How well do first-principles methods describe CuP2 (P21/c)?

### Lattice thermal conductivity at 300 K
| source | value | notes |
|---|---|---|
| lab | 4.66 W/(m K) | thermal conductivity, single crystal, in the basal plane, 300 K, less the electrons' part, steady-state comparative method |
| lab | 3.57 W/(m K) | thermal conductivity, single crystal, along a, 300 K, less the electrons' part, steady-state comparative method |
| Boltzmann equation in the hybrid HSE06 | 3.3 W/(m K) | calculated |
| Boltzmann equation in r2SCAN | 2.85 W/(m K) | calculated |
| DFT-PBEsol | 4.086 W/(m K) | calculated |
| DFT-r2SCAN | 2.879 W/(m K) | calculated |

### Band gap
| source | value | notes |
|---|---|---|
| lab | 1.55 eV | optical absorption edge at room temperature |
| lab | 1.51 eV | optical absorption edge at room temperature |
| DFT-PBE | 0.81 eV | calculated |
| DFT (LDA) | 0.76 eV | calculated |
| PBE0 | 2.20 eV | calculated |
| mBJ, on the r2SCAN structure | 1.08 eV | calculated |
| DFT-r2SCAN | 1.01 eV | calculated |
| r2SCAN's gap plus its shift to 300 K, by r2SCAN's harmonic phonons, and in part a learned potential's expansion of a structure that it relaxed and DFT didn't, on the r2SCAN structure | 0.90 eV | calculated |
| BLYP | 0.39 eV | calculated |
| r2SCAN0, on the r2SCAN structure | 2.32 eV | calculated |
| HSE06+D3(BJ) | 1.45 eV | calculated |
| HISS, on the r2SCAN structure | 1.86 eV | calculated |
| DFT-PBEsol | 0.74 eV | calculated |
| vdW-DF3-opt2 | 0.80 eV | calculated |
| DFT-HSE06 | 1.52 eV | calculated |
| GLLB-SC, on the r2SCAN structure | 1.49 eV | calculated |

### Volume
| source | value | notes |
|---|---|---|
| lab | 16.14 Å³/atom | diffraction |
| AM05 | 15.58 Å³/atom | calculated |
| MACE-MPA-0+D3(BJ) (machine-learned potential) | 15.33 Å³/atom | calculated |
| revTPSS | 15.67 Å³/atom | calculated |
| RPBE | 16.78 Å³/atom | calculated |
| revPBE+D3 | 15.08 Å³/atom | calculated |
| DFT-HSE06 | 16.21 Å³/atom | calculated |
| DFT-r2SCAN | 15.97 Å³/atom | calculated |
| vdW-DF-cx | 15.84 Å³/atom | calculated |
| PBE0 | 16.19 Å³/atom | calculated |
| vdW-DF3-opt2 | 16.08 Å³/atom | calculated |
| DFT-PBE | 16.31 Å³/atom | calculated |
| DFT-PBEsol | 15.6 Å³/atom | calculated |
| DFT (LDA) | 15.22 Å³/atom | calculated |
| PET-MAD-S 1.6 (machine-learned potential) | 15.96 Å³/atom | calculated |

### Formation energy
| source | value | notes |
|---|---|---|
| lab | -29 kcal/mol, or -0.419 eV/atom | formation enthalpy, 298 K |
| lab | -121 kJ/mol, or -0.418 eV/atom | formation enthalpy, 298.15 K |
| DFT-r2SCAN | -0.169 eV/atom | calculated |
| DFT-HSE06 | -0.192 eV/atom | calculated |
| SCAN | -0.161 eV/atom | calculated |
| vdW-DF3-opt2 | -0.136 eV/atom | calculated |
| DFT-PBEsol | -0.158 eV/atom | calculated |
| rev-vdW-DF2 | -0.134 eV/atom | calculated |
| PET-MAD-S 1.6 (machine-learned potential) | -0.159 eV/atom | calculated |
| PET-OMAD-S (machine-learned potential) | -0.151 eV/atom | calculated |
| DFT-PBE | -0.141 eV/atom | calculated |
| PBE0 | -0.198 eV/atom | calculated |
| DFT (LDA) | -0.167 eV/atom | calculated |
| the RPA on formation and cohesion (on r2SCAN's orbitals) | -0.156 eV/atom | calculated |
| rVV10 | -0.114 eV/atom | calculated |
| MS2 | -0.084 eV/atom | calculated |

### Density
| source | value | notes |
|---|---|---|
| lab | 4.2 g/cm³ | CuP2 type, 298 K |
| DFT-PBE | 4.259 g/cm³ | calculated |
| DFT-HSE06 | 4.17 g/cm³ | calculated |
| HSE06+D3 | 4.52 g/cm³ | calculated |
| DFT-PBEsol | 4.444 g/cm³ | calculated |
| DFT-r2SCAN | 4.35 g/cm³ | calculated |
| r2SCAN+rVV10 | 4.39 g/cm³ | calculated |